How well do first-principles methods describe cubic perovskite BaIrO3?

Volume: lab: 13.79 Å³/atom (diffraction) | calculated: DFT-PBE 13.59 Å³/atom; PBE+D3 13.12 Å³/atom; B3LYP 13.43 Å³/atom; BEEF-vdW 13.59 Å³/atom; rVV10 13.64 Å³/atom; DFT-HSE06 12.91 Å³/atom; HSEsol 12.54 Å³/atom; r2SCAN+rVV10 12.92 Å³/atom; PBE0 12.87 Å³/atom; DFT-PBEsol 12.86 Å³/atom; DFT (LDA) 12.43 Å³/atom; revPBE 13.65 Å³/atom; optB86b-vdW 13.11 Å³/atom; CHGNet 0.3.0 (machine-learned potential) 13.63 Å³/atom
Lattice constant a: lab: 4.101 Å (diffraction) | calculated: DFT-PBEsol 4 Å; r2SCAN+D4 4.017 Å; revTPSS 4.023 Å; r2SCAN0 4.001 Å; BEEF-vdW 4.08 Å; optB86b-vdW 4.032 Å; r2SCAN+D3 4.015 Å; PBE0 4.007 Å; vdW-DF-cx 4.013 Å; DFT-HSE06 4.012 Å; DFT-r2SCAN 4.027 Å; DFT-PBE 4.081 Å; DFT (LDA) 3.961 Å; B3LYP 4.064 Å